{"formula": "tetragonal LaGeSn", "sg": "#119", "xc": "PBE", "density [g/cm³]": 6.582, "mean distance to the nearest neighbour [Å]": 2.884, "lattice constant a [Å]": 4.332, "lattice constant c [Å]": 17.76, "mean distance from the Sn site to its 3 nearest neighbours [Å]": 2.821}
{"formula": "monoclinic NbTa2TiC4", "sg": "#12", "xc": "PBEsol", "formation energy [eV per atom]": -0.76}
{"formula": "hexagonal Ni9Na5As7", "sg": "#174", "xc": "PBE", "lattice constant a [Å]": 9.664, "lattice constant c [Å]": 3.971}
{"formula": "wurtzite silicon carbide", "xc": "revTPSS", "mean electron effective mass [electron masses]": 0.35, "experiment": "SiC (α, wurtzite, P63mc): electron mass 0.6 m_e"}
{"formula": "CaMgMn2Bi4", "sg": "Pmm2", "xc": "LDA", "largest spin moment on one atom [μB]": 3.283}
{"formula": "rhombohedral antimony selenide", "xc": "r2SCAN+D3(BJ)", "formation energy [eV per atom]": -0.28, "experiment": "Sb2Se3 (Pnma): formation enthalpy -128.7 kJ/mol (298.15 K)"}
{"formula": "B20 cobalt monogermanide", "sg": "#198", "case": "6 GPa", "xc": "PET-MAD-S 1.6 (machine-learned potential)", "lowest optical phonon at the zone centre (negative if imaginary) [cm⁻¹]": 148.6}
{"formula": "cubic Co2ZnTe4", "sg": "#227", "xc": "PBE", "density of states within about 0.4 eV of the Fermi level [states/eV per atom]": 0.506}
{"formula": "rhombohedral Ti4C3N", "sg": "#166", "xc": "SCAN", "density of states within about 0.2 eV of the Fermi level [states/eV per atom]": 0.192}
{"formula": "chromium diselenide", "case": "two-dimensional structure, in-plane uniaxial ε = +4%, ⊥ shortest lattice translation", "xc": "PBE", "net magnetic moment [μB per atom]": 0.72}
{"formula": "tetragonal NiCo7Fe8", "sg": "#123", "case": "-1% isotropic strain within the (001) plane", "xc": "MEAM (force field)", "volume [Å³ per atom]": 11.6}
{"formula": "tetragonal Si3GeSn2", "sg": "#119", "case": "1 GPa", "xc": "SevenNet-l3i5 (machine-learned potential)", "remark": "without LO-TO splitting", "highest zone-center phonon frequency [cm⁻¹]": 333}
{"formula": "tetragonal Ni2PtFe", "sg": "#99", "xc": "MACE-MPA-0 (machine-learned potential)", "bulk modulus [GPa]": 211}
{"formula": "trigonal Li5NaSb2", "sg": "#156", "xc": "PET-OMat-S+D3(BJ) (machine-learned potential)", "formation energy [eV per atom]": -0.61}
{"formula": "orthorhombic AlGaAs2", "sg": "#26", "xc": "LDA", "mean electron effective mass [electron masses]": 0.07}
{"formula": "Ga3AlN4", "sg": "P3m1", "case": "+1.6% uniaxial strain along [0001], other dimensions held", "xc": "GFN1-xTB (tight binding)", "energy relative to the unstrained cell [meV/atom]": 1.978, "uniaxial stress, positive in tension [GPa]": 3.001}
{"formula": "trigonal GeSiC2", "sg": "#156", "xc": "GW (G0W0 from PBE)", "calculated smallest direct gap [eV]": 3.961}
{"formula": "monoclinic HfW2Si6", "sg": "#12", "xc": "PBEsol", "volume [Å³ per atom]": 14.3}
{"formula": "CuInSe2", "sg": "P-4m2", "case": "-2% biaxial strain in the (001) plane", "xc": "WC", "remark": "without LO-TO splitting", "highest zone-center phonon frequency [cm⁻¹]": 216, "experiment": "unstrained CuInSe2 (I-42d): highest zone-centre phonon 212 cm⁻¹ (unpolarised far-infrared reflectivity)"}
{"formula": "wurtzite GaN", "sg": "P63mc", "xc": "WC", "volume [Å³ per atom]": 11.4, "experiment": "volume 11.52 Å³/atom (diffraction)"}
{"formula": "orthorhombic ZrAl2BaO6", "sg": "#44", "xc": "HSE06@PBE", "calculated smallest direct gap [eV]": 5.251}
{"formula": "monoclinic germanium carbide", "sg": "#8", "xc": "PW91", "remark": "doubtful: it includes the strain energy of another functional's geometry", "formation energy [eV per atom]": 0.64}
{"formula": "monoclinic Co2PdPtGe4", "sg": "#6", "xc": "PBEsol", "remark": "doubtful: it includes the strain energy of another functional's geometry", "formation energy [eV per atom]": -0.37}
{"formula": "cubic strontium zirconate", "case": "4.5 GPa", "xc": "PBEsol", "shear modulus (Hill average) [GPa]": 100.0, "Young's modulus (Hill average) [GPa]": 254.0, "elastic constant C11 [GPa]": 382.8, "elastic constant C12 [GPa]": 84.41, "elastic constant C44 [GPa]": 76.16, "experiment": "SrZrO3 (perovskite, Pnma) at ambient pressure: Young's modulus 170 GPa"}